Calculated properties

According to mBJ, neutral Cl_S in ZrSHCl [R3m] (supercell size: 28 atoms) has a calculated maximum bandgap in the neighbourhood of the Fermi energy of 2.811 eV and a calculated gap between the highest occupied and lowest unoccupied levels of 0.000 eV.
At the HSE06 hybrid DFT level, Ge substituting for P in Ca4PBr5 [C2/m] (1 in 4) shows a calculated maximum bandgap in the neighbourhood of the Fermi energy of 1.214 eV, a calculated gap between the highest occupied and lowest unoccupied levels of 1.214 eV, a total magnetic moment per cell of 1 Bohr magnetons and a largest local spin magnetic moment μ_spin of 0.422 Bohr magnetons.
According to HSE06 hybrid DFT, Nb_W in Ba2La2ZnW2O12 [R-3] (substitution level 1/4) has a calculated maximum bandgap in the neighbourhood of the Fermi energy of 4.235 eV, a total magnetic moment per cell of 1 Bohr magnetons and a largest local spin magnetic moment μ_spin of 0.207 Bohr magnetons. Experimentally, undoped Ba2La2ZnW2O12 (R-3) has a band gap of 3.75 eV (powder, diffuse reflectance).
At the SCAN+rVV10 level, Mo_La (site 1 of 2) in triclinic La2W2O9 (substitution level 1/4) (remark: doubtful) shows a calculated maximum bandgap in the neighbourhood of the Fermi energy of 1.469 eV.
According to DFT (PBEsol), neutral V_H in dittmarite-type KH2CoPO5 (supercell size: 40 atoms) (remark: doubtful) has a calculated maximum bandgap in the neighbourhood of the Fermi energy of 0.732 eV.
According to HSE06 hybrid DFT, a neutral Cu vacancy in Cs2AgCuO4 [Amm2] (32-atom cell) (remark: doubtful) has a calculated maximum bandgap in the neighbourhood of the Fermi energy of 1.115 eV.
At the RS-DDH level, Rh substituting for Bi (site 2 of 2) in SrBi2O4 [C2/m] (1 in 8) shows a calculated maximum bandgap in the neighbourhood of the Fermi energy of 2.836 eV, a calculated gap between the highest occupied and lowest unoccupied levels of 2.836 eV, a total magnetic moment per cell of 2 Bohr magnetons and a largest local spin magnetic moment μ_spin of 1.111 Bohr magnetons.
According to DFT-LDA, Se_P in MgZnSi2P4 [I-4] (substitution level 1/16) has a calculated maximum bandgap in the neighbourhood of the Fermi energy of 1.190 eV and a calculated gap between the highest occupied and lowest unoccupied levels of 0.000 eV.